Calculated properties

| Formula | Symmetry | System | Theory | Volume [Å³ per atom] | expt. |
|---|---|---|---|---|---|
| TiO2 | P3221, No. 154 | - | PET-MAD-S 1.6 (machine-learned potential) | 19.7 | TiO2 (P42/mnm): volume = 10.40 Å³/atom (diffraction) |
| TiSi2 | Fm-3m, No. 225 | - | DFT (PBEsol) | 16.9 | TiSi2 (Fddd): volume = 14.14 Å³/atom (diffraction) |
| PbCdS2O6 | Pm | +1% uniaxial strain along [001] | DFT (PBEsol) | 13.5 | - |
| rocksalt RbBr | Fm-3m, No. 225 | at 1 GPa | DFT (r2SCAN) | 39.1 | RbBr (Fm-3m) at ambient pressure: volume = 40.65 Å³/atom (diffraction) |
| sphalerite (ZnS) | - | +2% uniaxial strain along [111] | MACE-MPA-0 (machine-learned potential) | 20.4 | unstrained ZnS (F-43m): volume = 19.09 Å³/atom (diffraction) |
| GeSi2 | Imma, No. 74 | at 3 GPa | DFT (PBEsol) | 20.3 | - |
| ordered Hg0.5Mg0.5S | P3m1, No. 156 | +1% uniaxial strain along [0001] | DFT (PBE) | 25.1 | - |
| Zn3PAs | Cmme | - | MACE-MPA-0 (machine-learned potential) | 19.8 | - |
| Zn2STe | P3m1 | - | PET-OMat-S (machine-learned potential) | 24.8 | - |
| BaSi | Cmcm, No. 63 | - | DFT (PBEsol) | 30.5 | volume = 30.97 Å³/atom (diffraction) |
| wurtzite MgO | P63mc | +2% biaxial strain in the (10-10) plane | DFT (PBE) | 12.4 | unstrained MgO (Fm-3m): volume = 9.34 Å³/atom (296 K, diffraction) |
| RuPbS4 | Cmmm, No. 65 | at 2.5 GPa | MACE-MPA-0 (machine-learned potential) | 22.0 | - |
| Cu2CdSnO4 | C2/m, No. 12 | -2% biaxial strain in the (001) plane | PBE+D3(BJ) | 14.2 | - |
| CoRh2O4 | Fd-3m | -1.5% biaxial strain in the (001) plane | DFT (PBE) | 11.1 | - |
| wurtzite SnC | - | - | DFT (PBE) | 16.3 | - |
| naquite (FeSi) | - | +0.5% biaxial strain in the (111) plane | CHGNet 0.3.0 (machine-learned potential) | 11.0 | - |
| B1 CsBr | - | - | PBE+D4 | 48.6 | - |
| ordered Sc0.5Al0.5N | R-3m, No. 166 | R-3m order with 25% unlike pairs | DFT (PBEsol) | 9.7 | - |
| TaSn4S10 | P-3m1 | - | rVV10 | 22.9 | - |
| Cs2HfCl3I3 | R3m, No. 160 | - | DFT (PBEsol) | 38.3 | - |
| Lu2Zn17 | R-3m, No. 166 | +2.4% biaxial strain in the (0001) plane | PET-OMAD-S (machine-learned potential) | 15.4 | unstrained Lu2Zn17 (R-3m): volume = 15.85 Å³/atom (diffraction) |
| Ga2Se3 | R-3m | - | PBE+D3(BJ) | 21.2 | Ga2Se3 (Cc): volume = 24.56 Å³/atom (diffraction) |
| LuInN2 | P4/mmm, No. 123 | - | WC | 12.8 | - |
| WP2 | C2/m, No. 12 | - | MACE-MPA-0 (machine-learned potential) | 14.9 | volume = 14.60 Å³/atom (diffraction) |